Ni2GeSi [P21/m], (010) surface, 6.9 Å film; PBE; mean distance to the nearest neighbour 2.287 Å; distance between the film's outermost nuclei 5.369 Å; shortest distance between two atoms 2.258 Å
MoP [No. 194], (11-20)-oriented surface, 12.9 Å film; PBE; work function 4.52 eV
VPtNi [Imm2], (010) surface, 7.3 Å film; PBE; mean distance to the nearest neighbour 2.506 Å; distance between the film's outermost nuclei 5.518 Å; shortest distance between two atoms 2.477 Å
Ta₂O₅ [No. 12], (001)-oriented surface, 3.4 Å film; MACE-MPA-0 (machine-learned potential); surface energy 0.80 J/m2
TiSi2 [Immm], (010) surface, 5.1 Å film; r2SCAN; surface energy 1.95 J/m2
MoSeTe [No. 187]; rev-vdW-DF2; energy of formation -0.44 eV/atom
orthorhombic perovskite BaTiO₃, Nb incorporated on the Ti sublattice, under +0.5% of biaxial strain in the (001) plane, 1 in 6; PBE; lattice constant a 4.002 Å; lattice constant b 5.837 Å; lattice constant c 5.761 Å; mean distance from the doped site to its 4 nearest neighbours 2.003 Å; change in volume per atom -1.448 %
MnP [Pnma]; PBEsol; lattice constant a 5.155 Å; lattice constant b 3.090 Å; lattice constant c 5.809 Å; density 6.167 g/cm³; mean distance to the nearest neighbour 2.247 Å; shortest distance between two atoms 2.247 Å; vs lab value: a = 5.26, b = 3.173, c = 5.916 Å (diffraction, on the paper's own axes), density 5.776 g/cm³ (X-ray)
half-Heusler ScNiSb [No. 216], neutral Sb vacancy defect, 48-atom cell; LDA (remark: doubtful); net spin moment of the cell 0.001 μB; largest spin moment on one atom 0.000 μB
Na₂HgSn [No. 216], (110)-oriented surface, 5.1 Å film; PBE (remark: doubtful); density of states within about 0.2 eV of the Fermi level 0.168 states/eV per atom
KInSn [No. 216]; optB88-vdW; density of states within about 0.4 eV of the Fermi level 0.180 states/eV per atom
HfVO₄ [No. 109], (110)-oriented surface, 9.5 Å film; MACE-MPA-0 (machine-learned potential); surface energy 0.74 J/m2